Relaxed structures from a DFT study of interstitial Co in RuSi (P213)

They can include metastable forms and reference structures, such as a clean host or a free molecule. Learned potentials proposed many of the starting structures, and made any amorphous part.

A periodic cell (CoRu80Si80, charge -1), relaxed in r2SCAN:
161
Lattice="4.7051 9.4102 9.4102 9.4102 -4.7051 9.4102 4.7051 9.4102 -9.4102" pbc="T T T"
Ru 6.481 8.865 -6.519
Si 5.128 7.472 -5.124
Si 7.415 9.063 -4.349
Si 7.471 13.699 -4.305
Ru 5.239 10 -4.162
Ru 5.273 5.261 -4.126
Ru 8.745 7.73 -3.021
Ru 4.144 7.63 -2.922
Ru 8.836 12.328 -2.915
Si 6.616 6.683 -2.769
Si 6.635 11.349 -2.764
Si 8.995 9.86 -1.975
Si 8.78 4.823 -1.891
Si 4.279 5.118 -1.939
Si 8.998 14.524 -1.941
Ru 6.475 4.124 -1.784
Ru 6.464 8.9 -1.811
Co 10.055 6.41 -1.707
Ru 2.915 1.789 -0.568
Ru 12.353 6.463 -0.564
Ru 7.632 11.203 -0.553
Ru 7.568 6.544 -0.546
Si 5.113 2.75 -0.405
Si 5.14 7.48 -0.417
Si 9.822 12.195 -0.41
Si 9.866 7.691 -0.126
Si 2.771 4.308 0.415
Si 7.474 4.315 0.432
Si 12.194 4.275 0.429
Si 7.45 8.982 0.408
Si 12.192 8.998 0.386
Si 7.471 13.694 0.418
Ru 0.572 0.57 0.554
Ru 5.265 5.266 0.566
Ru 10.007 5.263 0.59
Ru 5.266 9.98 0.56
Ru 9.974 9.996 0.572
Ru 9.98 14.668 0.564
Ru 4.141 2.924 1.782
Ru 8.848 2.921 1.794
Ru 4.137 7.622 1.785
Ru 13.556 7.626 1.777
Ru 8.848 12.326 1.8
Ru 8.847 17.032 1.784
Si 6.646 1.94 1.939
Si 1.933 1.954 1.923
Si 6.627 6.655 1.939
Ru 8.822 7.657 1.895
Si 6.647 11.349 1.936
Si 11.358 11.362 1.941
Si 11.341 16.064 1.922
Si 11.358 6.643 1.957
Si 4.289 0.417 2.775
Si 4.29 5.122 2.765
Si 9 5.123 2.785
Si 13.694 5.126 2.757
Si 13.697 9.823 2.753
Si 9.009 9.853 2.798
Si 9.002 14.53 2.768
Ru 6.494 4.145 2.914
Ru 11.2 4.14 2.93
Ru 6.473 8.846 2.922
Ru 11.212 8.851 2.921
Ru 11.199 13.556 2.919
Ru 2.896 1.827 4.119
Ru 7.62 1.794 4.139
Ru 12.344 1.787 4.143
Ru 12.318 6.505 4.138
Ru 7.615 11.203 4.146
Ru 12.327 11.196 4.124
Ru 12.279 15.925 4.114
Ru 7.601 6.488 4.161
Si 5.106 2.788 4.283
Si 9.821 2.774 4.29
Si 5.113 7.471 4.3
Si 9.818 7.475 4.298
Si 14.518 7.494 4.279
Si 9.828 12.179 4.295
Si 14.52 12.178 4.276
Si 7.47 -0.387 5.135
Si 7.463 4.285 5.121
Si 12.178 4.299 5.116
Si 7.467 8.989 5.117
Si 12.178 9.001 5.113
Si 7.479 13.709 5.122
Si 12.196 13.706 5.102
Ru 5.248 0.599 5.218
Ru 14.684 9.957 5.248
Ru 14.628 14.658 5.219
Ru 9.991 0.592 5.263
Ru 5.26 5.263 5.266
Ru 9.971 5.273 5.27
Ru 5.277 9.956 5.273
Ru 9.967 9.966 5.263
Si 6.932 -2.798 6.424
Ru 8.96 -1.758 6.459
Ru 8.846 2.922 6.496
Ru 4.135 7.611 6.497
Ru 8.844 7.619 6.499
Ru 13.538 7.626 6.495
Ru 13.517 12.211 6.476
Ru 8.85 12.316 6.492
Si 6.643 1.921 6.639
Si 11.36 1.951 6.64
Si 6.64 6.635 6.644
Si 11.343 6.647 6.645
Si 6.65 11.353 6.64
Si 11.319 11.31 6.663
Si 16.051 11.324 6.651
Si 9.001 0.439 7.456
Si 8.995 5.12 7.471
Si 13.683 5.132 7.459
Si 8.989 9.816 7.474
Si 13.697 9.817 7.471
Ru 6.517 -0.508 7.568
Ru 11.223 -0.54 7.625
Ru 6.492 4.135 7.614
Ru 11.198 4.149 7.619
Ru 6.497 8.835 7.622
Ru 11.191 8.846 7.627
Ru 15.897 8.84 7.621
Ru 15.91 13.519 7.658
Ru 12.336 1.803 8.844
Ru 7.622 6.49 8.847
Ru 12.323 6.5 8.849
Ru 17.036 11.175 8.847
Ru 7.626 1.797 8.854
Ru 12.32 11.184 8.875
Si 9.842 -1.938 8.985
Si 9.828 2.774 8.995
Si 5.12 7.46 8.997
Si 9.818 7.471 9.001
Si 14.527 7.473 8.998
Si 14.532 12.149 9.008
Si 7.472 4.289 9.82
Si 12.176 4.297 9.822
Si 7.469 8.998 9.825
Si 12.17 8.992 9.834
Ru 9.975 0.574 9.963
Ru 9.973 5.273 9.98
Ru 9.962 9.969 9.984
Ru 14.679 9.971 9.98
Ru 8.852 2.922 11.196
Ru 8.845 7.623 11.2
Ru 13.562 7.625 11.2
Si 11.349 1.941 11.346
Si 11.353 6.648 11.337
Si 16.059 11.348 11.357
Si 8.994 5.123 12.198
Si 13.705 5.112 12.169
Si 13.704 9.826 12.181
Ru 11.197 -0.545 12.308
Ru 11.208 4.141 12.323
Ru 11.208 8.838 12.326
Ru 15.914 8.855 12.323
Ru 12.325 1.79 13.55
Ru 12.34 6.495 13.534
Si 9.789 7.475 13.669
Si 14.567 7.457 13.673
Si 12.153 4.278 14.537
Si 13.725 5.103 16.888

A periodic cell (CoRu80Si80, atomic moments summing to 1 μB), relaxed in r2SCAN:
161
Lattice="4.7051 9.4102 9.4102 9.4102 -4.7051 9.4102 4.7051 9.4102 -9.4102" pbc="T T T"
Ru 6.383 8.749 -6.392
Ru 7.562 11.203 -5.223
Si 5.059 7.42 -5.063
Si 7.432 8.989 -4.26
Si 7.446 13.708 -4.273
Ru 5.255 5.249 -4.128
Ru 5.218 9.961 -4.108
Ru 4.118 7.604 -2.888
Ru 8.854 7.631 -2.918
Ru 8.844 12.331 -2.92
Si 6.646 6.638 -2.767
Si 6.637 11.345 -2.784
Si 4.284 5.114 -1.927
Si 8.997 5.122 -1.935
Si 9 9.819 -1.922
Si 8.986 14.531 -1.948
Ru 6.491 4.145 -1.784
Ru 6.493 8.839 -1.791
Ru 11.211 8.844 -1.781
Ru 2.924 1.781 -0.61
Ru 7.63 6.5 -0.567
Ru 12.327 6.495 -0.561
Ru 7.616 11.196 -0.572
Si 5.127 2.775 -0.431
Si 5.11 7.475 -0.414
Si 9.829 7.471 -0.413
Si 9.815 12.18 -0.422
Si 2.759 4.315 0.413
Si 7.475 4.302 0.413
Si 12.184 4.29 0.413
Si 7.472 8.992 0.408
Si 12.17 9.016 0.41
Si 7.464 13.697 0.412
Ru 0.548 0.525 0.545
Ru 5.274 5.292 0.56
Ru 9.977 5.269 0.564
Ru 5.27 9.965 0.558
Ru 9.966 9.978 0.562
Ru 9.973 14.682 0.553
Co 3.044 0.681 1.679
Ru 8.851 2.921 1.789
Ru 4.154 2.954 1.757
Ru 4.132 7.625 1.792
Ru 8.851 7.623 1.789
Ru 13.525 7.63 1.792
Ru 8.84 12.329 1.783
Ru 8.814 17.004 1.792
Si 6.666 1.956 1.927
Si 1.706 2.221 1.949
Si 6.652 6.643 1.934
Si 11.33 6.648 1.944
Si 6.644 11.344 1.934
Si 11.335 11.36 1.939
Si 11.343 16.032 1.965
Si 13.661 9.867 2.749
Si 4.283 5.145 2.758
Si 8.998 5.119 2.766
Si 13.667 5.093 2.771
Si 8.994 9.824 2.764
Si 8.984 14.531 2.763
Ru 6.488 4.144 2.91
Ru 11.197 4.144 2.92
Ru 6.496 8.839 2.907
Ru 11.196 8.861 2.915
Ru 11.185 13.559 2.913
Si 4.585 0.456 3.012
Ru 7.63 1.801 4.14
Ru 7.622 6.49 4.14
Ru 12.321 6.508 4.136
Ru 7.619 11.195 4.136
Ru 12.312 11.214 4.147
Ru 12.297 1.774 4.153
Ru 12.32 15.88 4.171
Si 5.09 2.782 4.286
Si 9.827 2.763 4.295
Si 5.113 7.474 4.288
Si 9.826 7.47 4.284
Si 14.538 7.477 4.32
Si 9.817 12.178 4.29
Si 14.521 12.183 4.299
Si 7.466 4.286 5.109
Si 12.18 4.297 5.125
Si 7.471 8.989 5.103
Si 12.178 9.004 5.12
Si 7.46 13.693 5.126
Si 12.165 13.691 5.124
Si 7.51 -0.403 5.153
Ru 5.29 0.563 5.295
Ru 9.959 0.556 5.277
Ru 5.255 5.266 5.252
Ru 9.978 5.265 5.262
Ru 5.257 9.967 5.25
Ru 9.974 9.974 5.266
Ru 14.662 9.99 5.294
Ru 14.677 14.677 5.277
Ru 8.855 -1.804 6.501
Ru 8.846 2.919 6.495
Ru 4.121 7.615 6.486
Ru 8.86 7.615 6.483
Ru 13.541 7.62 6.5
Ru 8.843 12.321 6.49
Ru 13.546 12.337 6.502
Si 6.647 -2.769 6.646
Si 6.653 1.954 6.645
Si 6.655 6.61 6.604
Si 11.345 6.645 6.645
Si 6.638 11.347 6.612
Si 11.349 11.354 6.644
Si 11.331 1.932 6.656
Si 16.04 11.354 6.651
Si 9.009 9.825 7.449
Si 8.995 0.409 7.486
Si 9.002 5.117 7.454
Si 13.691 5.105 7.491
Ru 6.46 8.806 7.524
Si 13.696 9.82 7.481
Ru 11.201 -0.57 7.62
Ru 6.485 4.148 7.606
Ru 11.191 4.142 7.625
Ru 15.899 8.84 7.624
Ru 11.201 8.85 7.628
Ru 15.901 13.554 7.627
Ru 7.603 1.802 8.843
Ru 7.618 6.471 8.837
Ru 12.33 11.203 8.845
Ru 17.018 11.19 8.846
Ru 12.314 1.788 8.857
Ru 12.323 6.492 8.851
Si 9.82 -1.953 8.984
Si 9.81 2.774 8.996
Si 5.085 7.477 8.991
Si 9.843 7.463 9.008
Si 14.529 7.46 8.99
Si 14.528 12.176 8.998
Si 7.493 8.766 9.542
Si 7.456 4.276 9.819
Si 12.171 4.289 9.824
Si 12.21 8.991 9.823
Ru 9.954 0.578 9.948
Ru 9.97 5.268 9.967
Ru 10.017 9.975 9.975
Ru 14.674 9.967 9.975
Ru 8.835 2.925 11.2
Ru 8.874 7.603 11.24
Ru 13.569 7.598 11.197
Si 11.335 1.947 11.35
Si 11.356 6.618 11.358
Si 16.036 11.344 11.356
Si 8.991 5.135 12.176
Si 13.704 5.111 12.173
Si 13.71 9.816 12.181
Ru 11.184 4.143 12.321
Ru 15.902 8.841 12.332
Ru 11.147 -0.442 12.352
Ru 11.299 8.813 12.363
Ru 12.32 1.806 13.565
Ru 12.336 6.471 13.556
Si 9.828 7.447 13.698
Si 14.526 7.465 13.699
Si 12.164 4.28 14.526
Si 13.678 5.107 16.874

A periodic cell (CoRu36Si36, charge +3), relaxed in HSE06:
73
Lattice="0 -4.7051 -9.4102 -9.4102 0 4.7051 -4.7051 9.4102 0" pbc="T T T"
Ru -5.277 2.932 -7.631
Si -2.747 -2.799 -7.477
Si -5.155 0.639 -6.915
Si -5.101 5.106 -6.65
Si -5.135 -4.346 -6.645
Ru -7.639 -0.582 -6.467
Ru -2.933 -0.584 -6.49
Ru -7.627 4.108 -6.484
Co -5.41 -0.715 -5.395
Ru -6.485 -2.958 -5.27
Ru -1.761 -2.964 -5.264
Ru -11.187 1.792 -5.277
Ru -6.512 1.76 -5.253
Si -4.049 -2.227 -5.112
Si -9.036 -1.961 -5.115
Si -9.002 2.767 -5.092
Si -4.29 2.774 -5.071
Si -11.33 -0.414 -4.297
Si -1.922 -0.404 -4.273
Si -6.623 4.239 -4.29
Si -11.355 4.252 -4.285
Ru -8.823 -4.145 -4.144
Ru -8.909 0.581 -4.095
Ru -8.809 5.185 -4.093
Ru -4.125 5.255 -4.122
Si -6.923 -0.46 -4.033
Ru -4.063 0.625 -4.037
Ru -9.997 -1.809 -2.903
Ru -5.265 -1.823 -2.915
Ru -9.99 2.908 -2.894
Ru -5.276 2.911 -2.889
Ru -5.294 7.597 -2.91
Si -12.151 1.935 -2.762
Si -7.495 -2.804 -2.73
Si -7.491 1.955 -2.739
Si -2.73 1.961 -2.718
Si -7.469 6.606 -2.71
Si -9.865 0.384 -1.909
Si -5.093 0.395 -1.889
Si -9.819 5.085 -1.901
Si -5.111 5.104 -1.933
Ru -12.341 4.114 -1.77
Ru -7.629 4.113 -1.754
Ru -2.902 4.135 -1.771
Ru -7.643 -0.593 -1.746
Ru -2.922 -0.598 -1.746
Ru -11.192 1.775 -0.554
Ru -6.505 1.751 -0.555
Ru -11.193 6.462 -0.572
Ru -1.787 1.765 -0.548
Ru -6.49 6.463 -0.548
Si -9.001 -1.969 -0.378
Si -9.005 2.739 -0.394
Si -4.301 2.757 -0.429
Si -9.001 7.437 -0.407
Si -4.308 7.481 -0.432
Si -6.662 -0.432 0.434
Si -11.352 4.272 0.422
Si -6.667 4.261 0.398
Si -6.664 8.994 0.419
Ru -4.092 5.296 0.516
Ru -8.867 0.538 0.575
Ru -4.155 0.574 0.586
Ru -8.847 5.249 0.6
Ru -9.968 2.902 1.798
Ru -5.291 2.917 1.769
Ru -9.988 7.609 1.777
Si -7.511 1.899 1.927
Si -12.176 6.635 1.946
Si -7.498 6.657 1.928
Si -9.839 0.382 2.777
Si -9.846 5.108 2.772
Ru -12.334 8.835 2.922

A periodic cell (CoRu36Si36, charge +2, net moment 1 μB), relaxed in HSE06 with forces of up to 0.14 eV/Å left:
73
Lattice="0 -4.7051 -9.4102 -9.4102 0 4.7051 -4.7051 9.4102 0" pbc="T T T"
Ru -5.285 2.925 -7.628
Si -2.758 -2.774 -7.483
Si -5.132 0.647 -6.913
Si -5.135 -4.333 -6.659
Si -5.107 5.104 -6.65
Ru -7.681 -0.579 -6.47
Ru -2.909 -0.568 -6.499
Ru -7.633 4.118 -6.49
Co -5.413 -0.737 -5.407
Ru -6.484 -2.999 -5.268
Ru -1.76 -2.964 -5.264
Ru -11.186 1.79 -5.28
Ru -6.518 1.786 -5.226
Si -4.035 -2.235 -5.096
Si -9.025 -1.972 -5.117
Si -8.999 2.765 -5.094
Si -4.292 2.768 -5.07
Si -11.332 -0.422 -4.293
Si -1.932 -0.407 -4.275
Si -11.361 4.244 -4.286
Si -6.621 4.235 -4.291
Ru -8.833 -4.154 -4.136
Ru -8.926 0.582 -4.087
Ru -8.8 5.173 -4.09
Ru -4.127 5.258 -4.12
Si -6.93 -0.446 -4.031
Ru -4.054 0.641 -4.028
Ru -9.987 -1.818 -2.908
Ru -5.252 -1.835 -2.899
Ru -9.994 2.909 -2.894
Ru -5.274 2.925 -2.88
Ru -5.293 7.598 -2.915
Si -12.152 1.926 -2.754
Si -7.469 -2.811 -2.74
Si -7.488 1.956 -2.745
Si -2.727 1.96 -2.713
Si -7.473 6.609 -2.711
Si -9.867 0.376 -1.902
Si -5.097 0.391 -1.908
Si -9.828 5.088 -1.905
Si -5.108 5.112 -1.933
Ru -12.346 4.112 -1.771
Ru -7.631 4.115 -1.751
Ru -2.899 4.134 -1.772
Ru -7.643 -0.594 -1.747
Ru -2.913 -0.599 -1.74
Ru -6.504 1.745 -0.566
Ru -11.183 1.78 -0.551
Ru -11.204 6.46 -0.562
Ru -6.487 6.458 -0.552
Ru -1.783 1.763 -0.548
Si -9.005 -1.966 -0.388
Si -9 2.745 -0.393
Si -4.303 2.753 -0.438
Si -9.005 7.442 -0.412
Si -4.311 7.486 -0.432
Si -6.66 -0.429 0.433
Si -11.354 4.27 0.417
Si -6.68 4.26 0.413
Si -6.664 8.992 0.427
Ru -4.091 5.303 0.505
Ru -8.854 0.548 0.584
Ru -4.146 0.569 0.58
Ru -8.851 5.26 0.588
Ru -5.287 2.913 1.733
Ru -9.976 2.904 1.793
Ru -9.988 7.612 1.775
Si -12.175 6.633 1.944
Si -7.492 1.926 1.953
Si -7.503 6.642 1.965
Si -9.837 0.385 2.771
Si -9.855 5.11 2.762
Ru -12.342 8.822 2.923

A periodic cell (CoRu36Si36, net moment 1 μB), relaxed in HSE06 with forces of up to 0.16 eV/Å left:
73
Lattice="0 -4.7051 -9.4102 -9.4102 0 4.7051 -4.7051 9.4102 0" pbc="T T T"
Ru -5.291 2.911 -7.646
Si -2.765 -2.745 -7.483
Si -5.077 -4.286 -6.682
Si -5.101 0.421 -6.659
Si -5.131 5.096 -6.662
Ru -7.595 -0.573 -6.492
Ru -2.912 -0.552 -6.499
Ru -7.608 4.144 -6.49
Ru -6.462 -2.944 -5.349
Ru -1.768 -2.904 -5.307
Ru -11.189 1.771 -5.313
Ru -6.482 1.778 -5.284
Si -8.995 -1.948 -5.154
Si -4.275 -1.936 -5.129
Si -4.326 2.729 -5.083
Si -8.966 2.764 -5.116
Si -11.328 4.063 -4.59
Si -11.348 -0.401 -4.322
Si -6.628 -0.385 -4.31
Si -1.933 -0.402 -4.316
Si -6.594 4.302 -4.31
Ru -8.836 -4.156 -4.18
Ru -8.834 0.587 -4.18
Ru -4.115 0.575 -4.136
Ru -8.761 5.264 -4.137
Ru -4.176 5.269 -4.118
Co -11.043 5.423 -3.06
Ru -5.251 -1.733 -2.952
Ru -9.994 -1.765 -2.944
Ru -9.947 2.911 -2.904
Ru -5.268 2.898 -2.914
Ru -5.295 7.635 -2.943
Si -7.704 -2.466 -2.75
Si -12.178 1.949 -2.753
Si -7.464 1.927 -2.761
Si -2.75 1.95 -2.779
Si -7.453 6.681 -2.79
Si -9.849 0.466 -1.976
Si -5.112 0.43 -1.946
Si -5.104 5.106 -1.935
Ru -2.924 -0.558 -1.787
Ru -7.684 -0.438 -1.767
Ru -7.532 4.1 -1.753
Ru -2.914 4.136 -1.792
Ru -12.426 4.058 -1.697
Si -9.522 5.152 -1.693
Ru -11.189 1.777 -0.563
Ru -1.771 1.791 -0.589
Ru -6.476 6.492 -0.592
Ru -6.461 1.78 -0.548
Ru -11.24 6.485 -0.533
Si -8.985 -1.922 -0.391
Si -8.992 2.755 -0.411
Si -4.278 2.762 -0.42
Si -9.015 7.49 -0.414
Si -4.32 7.48 -0.433
Si -6.663 -0.411 0.405
Si -11.382 4.291 0.42
Si -6.592 4.311 0.424
Si -6.625 9.007 0.389
Ru -8.85 0.597 0.58
Ru -4.103 0.577 0.563
Ru -8.787 5.273 0.58
Ru -4.114 5.293 0.552
Ru -9.976 2.946 1.77
Ru -5.247 2.931 1.772
Ru -9.961 7.636 1.764
Si -7.454 1.959 1.901
Si -12.155 6.626 1.875
Si -7.462 6.669 1.939
Si -9.838 0.411 2.749
Si -9.786 5.111 2.76
Ru -12.359 8.806 2.826

A periodic cell (CoRu36Si36, charge -1), relaxed in HSE06:
73
Lattice="0 -4.7051 -9.4102 -9.4102 0 4.7051 -4.7051 9.4102 0" pbc="T T T"
Ru -5.277 2.946 -7.627
Si -2.745 -2.742 -7.469
Si -5.118 -4.278 -6.66
Si -5.101 0.461 -6.602
Si -5.098 5.131 -6.646
Ru -7.63 -0.531 -6.481
Ru -2.892 -0.547 -6.503
Ru -7.64 4.176 -6.512
Ru -6.51 -2.924 -5.312
Ru -1.785 -2.882 -5.305
Ru -11.167 1.808 -5.28
Ru -6.541 1.822 -5.303
Si -4.327 2.788 -5.153
Si -8.975 -1.942 -5.132
Si -4.315 -1.907 -5.149
Si -8.979 2.775 -5.134
Si -11.315 -0.393 -4.35
Si -6.688 4.372 -4.362
Si -6.634 -0.383 -4.325
Si -1.96 -0.406 -4.309
Si -11.335 4.305 -4.325
Ru -4.154 0.575 -4.222
Ru -8.851 5.308 -4.179
Ru -4.149 5.323 -4.198
Ru -8.817 -4.137 -4.143
Ru -8.83 0.583 -4.127
Ru -5.317 -1.86 -2.97
Ru -9.971 -1.776 -2.953
Si -2.484 1.941 -3
Ru -5.367 3.046 -3.035
Ru -9.964 2.94 -2.944
Ru -5.286 7.641 -2.943
Si -7.493 -2.78 -2.763
Si -12.142 1.966 -2.774
Si -7.487 2.008 -2.79
Si -7.476 6.655 -2.764
Si -9.815 0.403 -1.96
Si -9.834 5.131 -1.968
Si -5.103 5.164 -1.996
Si -5.31 0.153 -1.927
Ru -2.88 4.233 -1.858
Ru -7.628 -0.566 -1.798
Ru -12.308 4.137 -1.788
Ru -7.642 4.214 -1.821
Ru -2.912 -0.586 -1.745
Co -4.052 1.731 -1.729
Ru -1.736 1.749 -0.589
Ru -11.144 1.795 -0.598
Ru -6.536 1.843 -0.563
Ru -11.183 6.498 -0.575
Ru -6.447 6.488 -0.58
Si -8.932 2.773 -0.452
Si -9.003 -1.913 -0.415
Si -8.993 7.471 -0.413
Si -4.282 7.492 -0.407
Si -4.244 3.01 -0.161
Si -6.637 -0.375 0.405
Si -11.344 4.336 0.413
Si -6.652 4.314 0.391
Si -6.629 9.005 0.412
Ru -8.818 0.558 0.561
Ru -4.089 0.617 0.576
Ru -8.812 5.319 0.557
Ru -4.106 5.309 0.586
Ru -9.87 2.957 1.727
Ru -9.985 7.65 1.764
Si -7.478 1.985 1.911
Ru -5.293 2.982 1.85
Si -12.166 6.644 1.92
Si -7.469 6.684 1.926
Si -9.816 5.151 2.738
Si -9.788 0.4 2.757
Ru -12.328 8.833 2.908

A periodic cell (CoRu36Si36, charge -1), relaxed in HSE06 with forces of up to 0.16 eV/Å left:
73
Lattice="0 -4.7051 -9.4102 -9.4102 0 4.7051 -4.7051 9.4102 0" pbc="T T T"
Ru -5.276 2.958 -7.631
Si -2.74 -2.747 -7.481
Si -5.131 -4.29 -6.641
Si -5.098 0.463 -6.6
Si -5.097 5.137 -6.647
Ru -2.909 -0.554 -6.491
Ru -7.626 -0.526 -6.482
Ru -7.637 4.165 -6.518
Ru -6.513 -2.922 -5.32
Ru -1.782 -2.89 -5.306
Ru -11.17 1.794 -5.289
Ru -6.525 1.823 -5.313
Si -8.962 -1.933 -5.13
Si -4.322 -1.914 -5.145
Si -8.985 2.773 -5.138
Si -4.321 2.805 -5.149
Si -6.682 4.364 -4.365
Si -11.322 -0.392 -4.345
Si -6.627 -0.385 -4.33
Si -1.964 -0.402 -4.31
Si -11.341 4.303 -4.323
Ru -4.18 0.61 -4.186
Ru -8.844 5.296 -4.176
Ru -4.138 5.33 -4.186
Ru -8.82 -4.136 -4.14
Ru -8.829 0.586 -4.137
Ru -5.336 -1.888 -2.976
Si -2.446 1.963 -3.034
Ru -9.966 2.943 -2.954
Ru -5.37 3.051 -3.04
Ru -9.969 -1.772 -2.945
Ru -5.288 7.639 -2.937
Si -7.5 -2.784 -2.757
Si -12.143 1.976 -2.778
Si -7.477 1.999 -2.799
Si -7.477 6.645 -2.766
Si -5.327 0.135 -1.967
Si -9.815 0.408 -1.965
Si -9.832 5.132 -1.962
Si -5.11 5.158 -1.99
Ru -2.908 4.201 -1.863
Ru -7.63 -0.561 -1.806
Ru -2.89 -0.598 -1.765
Ru -12.308 4.148 -1.785
Ru -7.645 4.187 -1.802
Co -3.975 1.682 -1.675
Ru -11.136 1.807 -0.61
Ru -6.493 1.835 -0.576
Ru -1.715 1.791 -0.568
Ru -11.185 6.504 -0.566
Ru -6.452 6.487 -0.579
Si -8.93 2.757 -0.459
Si -9.006 -1.907 -0.413
Si -8.99 7.479 -0.422
Si -4.29 7.495 -0.408
Si -4.265 3.045 -0.149
Si -6.636 -0.383 0.407
Si -11.338 4.344 0.417
Si -6.667 4.322 0.399
Si -6.643 9.023 0.409
Ru -8.811 0.543 0.553
Ru -4.146 0.61 0.606
Ru -8.818 5.332 0.555
Ru -4.118 5.319 0.601
Ru -9.838 2.966 1.701
Ru -5.311 2.985 1.842
Ru -9.982 7.65 1.769
Si -7.486 1.978 1.909
Si -12.164 6.644 1.925
Si -7.464 6.687 1.914
Si -9.816 5.145 2.731
Si -9.794 0.406 2.761
Ru -12.332 8.829 2.912

A periodic cell (CoRu36Si36, charge -2, net moment 1 μB), relaxed in HSE06 with forces of up to 0.13 eV/Å left:
73
Lattice="0 -4.7051 -9.4102 -9.4102 0 4.7051 -4.7051 9.4102 0" pbc="T T T"
Ru -5.265 2.94 -7.676
Si -2.793 -2.744 -7.497
Si -5.061 -4.351 -6.699
Si -5.138 0.404 -6.681
Si -5.131 5.128 -6.704
Ru -7.535 -0.592 -6.517
Ru -2.947 -0.556 -6.47
Ru -7.598 4.147 -6.525
Ru -6.371 -3.038 -5.386
Si -9.294 -1.952 -5.36
Ru -1.784 -2.918 -5.297
Ru -11.172 1.789 -5.275
Ru -6.417 1.915 -5.318
Si -4.269 -1.985 -5.126
Si -8.977 2.801 -5.108
Si -4.269 2.808 -5.083
Si -11.363 -0.386 -4.283
Si -1.94 -0.406 -4.3
Si -6.403 -0.122 -4.327
Si -11.337 4.268 -4.345
Si -6.604 4.297 -4.322
Ru -8.819 -4.168 -4.208
Ru -8.849 0.637 -4.132
Ru -4.122 0.585 -4.137
Ru -8.788 5.227 -4.14
Ru -4.168 5.281 -4.127
Co -7.766 -1.648 -4.005
Ru -10.038 -1.761 -2.912
Ru -5.247 -1.847 -2.933
Ru -9.991 2.944 -2.914
Ru -5.278 2.922 -2.884
Ru -5.293 7.623 -2.935
Si -12.175 1.954 -2.767
Si -2.81 1.974 -2.787
Si -7.483 6.632 -2.771
Si -7.476 1.953 -2.749
Si -7.46 -2.995 -2.471
Si -9.819 0.42 -1.941
Si -5.124 0.357 -1.921
Si -9.78 5.128 -1.935
Si -5.113 5.113 -1.939
Ru -2.937 -0.613 -1.793
Ru -12.33 4.131 -1.766
Ru -7.62 4.118 -1.764
Ru -2.921 4.176 -1.779
Ru -7.631 -0.557 -1.717
Ru -1.91 1.74 -0.637
Ru -11.194 1.781 -0.579
Ru -6.487 1.764 -0.562
Ru -6.471 6.471 -0.586
Ru -11.146 6.411 -0.45
Si -9.015 -1.928 -0.392
Si -4.292 2.74 -0.45
Si -9.004 2.766 -0.4
Si -8.979 7.425 -0.415
Si -4.284 7.482 -0.433
Si -6.65 -0.429 0.442
Si -6.62 4.28 0.42
Si -6.641 8.984 0.374
Ru -4.139 0.53 0.544
Si -11.385 4.268 0.452
Ru -8.846 0.584 0.595
Ru -8.784 5.258 0.594
Ru -4.118 5.293 0.569
Ru -5.22 2.9 1.734
Ru -10.01 2.916 1.776
Ru -9.942 7.596 1.787
Si -7.422 1.929 1.916
Si -12.147 6.609 1.941
Si -7.43 6.647 1.923
Si -9.817 0.374 2.787
Si -9.752 5.124 2.788
Ru -12.314 8.795 2.87

A periodic cell (CoRu36Si36, charge -3), relaxed in HSE06:
73
Lattice="0 -4.7051 -9.4102 -9.4102 0 4.7051 -4.7051 9.4102 0" pbc="T T T"
Ru -5.271 2.914 -7.675
Si -2.792 -2.763 -7.495
Si -5.06 -4.375 -6.707
Si -5.166 0.378 -6.669
Si -5.135 5.129 -6.726
Ru -7.509 -0.601 -6.574
Ru -2.959 -0.573 -6.455
Ru -7.599 4.125 -6.534
Ru -6.37 -3.064 -5.391
Ru -1.79 -2.938 -5.289
Si -9.296 -1.929 -5.316
Ru -11.179 1.778 -5.275
Ru -6.425 1.913 -5.289
Si -4.268 -2.011 -5.12
Si -8.976 2.77 -5.096
Si -4.274 2.791 -5.079
Si -11.347 4.244 -4.351
Si -11.369 -0.399 -4.278
Si -1.953 -0.419 -4.288
Si -6.45 -0.138 -4.298
Si -6.604 4.273 -4.329
Ru -8.821 -4.222 -4.237
Ru -8.788 5.191 -4.154
Co -7.727 -1.69 -4.059
Ru -8.89 0.603 -4.092
Ru -4.139 0.572 -4.118
Ru -4.166 5.272 -4.127
Ru -5.21 -1.885 -2.932
Ru -10.044 -1.772 -2.896
Ru -10.011 2.937 -2.911
Ru -5.278 2.911 -2.874
Ru -5.294 7.614 -2.936
Si -12.196 1.949 -2.756
Si -7.484 1.943 -2.75
Si -2.81 1.967 -2.785
Si -7.485 6.61 -2.777
Si -7.491 -2.975 -2.506
Si -5.155 0.32 -1.926
Si -9.848 0.404 -1.923
Si -9.798 5.128 -1.946
Si -5.117 5.102 -1.938
Ru -2.937 -0.627 -1.793
Ru -7.649 -0.524 -1.756
Ru -12.348 4.137 -1.754
Ru -7.628 4.105 -1.764
Ru -2.927 4.175 -1.773
Ru -1.919 1.734 -0.634
Ru -11.215 1.769 -0.571
Ru -6.488 1.758 -0.558
Ru -6.474 6.453 -0.587
Si -4.288 2.719 -0.453
Ru -11.183 6.427 -0.464
Si -9.016 -1.935 -0.406
Si -9.018 2.757 -0.398
Si -8.988 7.411 -0.423
Si -4.285 7.472 -0.434
Si -6.661 -0.444 0.422
Si -11.385 4.274 0.449
Si -6.62 4.259 0.426
Si -6.641 8.968 0.371
Ru -4.141 0.505 0.537
Ru -8.845 0.574 0.593
Ru -8.797 5.248 0.581
Ru -4.124 5.276 0.575
Ru -5.2 2.863 1.732
Ru -10.02 2.922 1.786
Ru -9.949 7.578 1.781
Si -7.422 1.921 1.911
Si -12.151 6.597 1.941
Si -7.431 6.621 1.928
Si -9.807 0.375 2.799
Si -9.74 5.107 2.804
Ru -12.309 8.779 2.852
